[GGA-PBE] ZrPtGe2 (Pmn21), (010) slab, 12.4 Å thick film: DOS within ~0.2 eV of E_F = 0.425 states/eV per atom
[PBEsol+D3(BJ)] wurtzite carborundum, (10-10) slab, 10.7-Å-thick slab passivated with hydrogen (remark: doubtful: it includes the strain energy of another functional's geometry): surface energy γ relative to the bulk crystal and gas-phase H2 = 0.333 J/m^2
[PW91] C16 Zr2Ni (I4/mcm): DOS within ~0.2 eV of E_F = 1.096 states/eV per atom
[GGA-PBEsol] Pt2GeSi (Pmn21), (100) slab, 3.6 Å thick film: workfunction = 4.9 eV
[r²SCAN] MgZnO2 (C2/m), Au substituting for Zn (site 2 of 2), 1 in 6: total magnetization of the cell = 1 Bohr magnetons, highest spin moment of any atom = 0.467 Bohr magnetons
[PET-OMat-S (machine-learned potential)] TaMoS3Te (P3m1), substitutional In impurity at the Ta site, site fraction 1/4 (remark: doubtful: it includes the strain energy of another functional's geometry): energy of substitution = 3.7 eV
[GGA-PBE] Ru2CSi (P21), (100) slab, 8.8 Å thick film: DOS within ~0.2 eV of E_F = 0.524 states/eV per atom
[PET-MAD-S 1.6 (machine-learned potential)] PbCdSSe (R3m): average volume per atom = 29 Å^3/atom
[GGA-PBE] vacancy-ordered double perovskite cesium hexachlorostannate(IV) (Fm-3m), (111) slab, 18.6 Å thick film: mean nearest-neighbor separation = 2.762 Å, extent of the slab's atomic coordinates along the surface normal = 15.29 Å, shortest interatomic distance = 2.470 Å
[MACE-MPA-0 (machine-learned potential)] In5N2P3 (R3m): average volume per atom = 22 Å^3/atom
[GGA-PBEsol] LaRu2P2 (I4/mmm), (101) slab, 3.8 Å thick film: DOS within ~0.2 eV of E_F = 1.044 states/eV per atom
[vdW-DF-cx] Ni2InBi (Pmn21), (100) slab, 4.1 Å thick film (remark: doubtful: it includes the strain energy of another functional's geometry): specific surface energy = 1.1 J/m^2
[GGA-PBE] LiBC5 (Amm2), neutral B on the C site (site 1 of 3), 28-atom host supercell: average outward movement of the atoms coordinating the defect site = 0.060 Å, maximum host-atom displacement = 0.066 Å
[r2SCAN+D3(BJ)] ZrSe3 (zirconium triselenide) (P21/m), two-dimensional (2D) nanosheet, thickness of 2 layers: conduction band minimum below the vacuum level = 4.9 eV
[GGA-PBEsol] CsPbBrCl2 perovskite (P4/mmm): bulk elastic modulus = 24 GPa
[GGA-PBE] WHfMoReSe8 (Pmm2) (remark: doubtful: it includes the strain energy of another functional's geometry): excess enthalpy over a mechanical mixture of Pmm2 WMo2ReSe8 and Pmm2 WHf2ReSe8 = 42.52 meV atom⁻¹
[GGA-PBEsol] zincblende SiGe: calculated largest spacing between adjacent energy levels near the Fermi level = 0.461 eV, calculated electronic gap between occupied and empty levels = 0.461 eV [measured: Si0.5Ge0.5 (alloy, amorphous): optical gap 1.43 eV (film, hydrogenated a-Si,Ge:H, about 50 at.% Ge, magnetron sputtered, Tauc plot)]
[GGA-PBEsol] CoAgCu2 (P-6m2), (11-20) slab, 3.9 Å thick film: workfunction = 4.5 eV
[SevenNet-0 (machine-learned potential)] karrooite (MgTi2O5) (Cmcm), (001) surface, 5.0 Å film: specific surface energy = 1.1 J/m^2
[DFT-LDA] PbGe (F-43m): DOS within ~0.4 eV of E_F = 0.172 states/eV per atom, highest zone-center phonon frequency of the computed cell = 188.0 cm⁻¹
[MACE-MPA-0 (machine-learned potential)] rocksalt zirconium(III) nitride (Fm-3m), (001) slab, 11.4 Å thick film: specific surface energy = 1.4 J/m^2
[GGA-PBE] Ni3In2Bi2 (C2/m), (110) slab, 4.0 Å thick film: specific surface energy = 0.7 J/m^2
[BLYP] Ta2O5 (tantalum(V) oxide) (Cmmm), (010) slab, 13.0 Å thick film: calculated VBM–CBM gap = 0.9 eV [measured: bulk Ta2O5 (Amm2): band gap 4.0 eV (powder, diffuse reflectance)]
[vdW-DF-cx] SiSn (Imm2), (100) slab, 8.4-Å-thick slab passivated with hydrogen: IP = 4.6 eV
[PBE+U] 15R-ZnS (R3m), (11-20) surface, 7.6 Å film (remark: doubtful: it includes the strain energy of another functional's geometry): specific surface energy = 0.4 J/m^2
[GGA-PBEsol] Sn3SiC4 (P-43m), neutral Si on the Sn site, pure-element reservoirs, 32-atom supercell: formation energy = -1.5 eV
[r²SCAN] NaIO2F2 (Cmcm): unit cell dimension a = 6.941 Å, cell length b = 7.249 Å, lattice parameter c = 7.302 Å [measured: a = 6.929, b = 7.274, c = 7.35 Å (293 K, diffraction, on the paper's own axes)]
[revPBE+D3(BJ)] InGaZnO4 (indium gallium zinc oxide) (R3m), (11-20) slab, 6.6 Å thick film: IP = 6.2 eV
[r²SCAN] CrOCl (chromium(III) oxide chloride) (Pmmn), two-dimensional (2D) nanosheet, thickness of 3 layers: hole effective mass (harmonic mean over directions) = 0.858 mₑ, highest spin moment of any atom = 2.910 Bohr magnetons
[r²SCAN] rocksalt hafnium(III) nitride (Fm-3m), neutral Hf vacancy defect, 32-atom host supercell: average outward movement of the atoms coordinating the defect site = 0.060 Å, maximum host-atom displacement = 0.060 Å
[AM05] ZrSnTe (P4/nmm), Pb substituting for Zr, 1 in 8: DOS within ~0.4 eV of E_F = 0.269 states/eV per atom
[vdW-DF-cx] Ge3Si (P-6m2), neutral H in an interstitial position, in the silicon-rich limit, using a cell of 32 atoms (remark: doubtful: it includes the strain energy of another functional's geometry): formation energy = 1.6 eV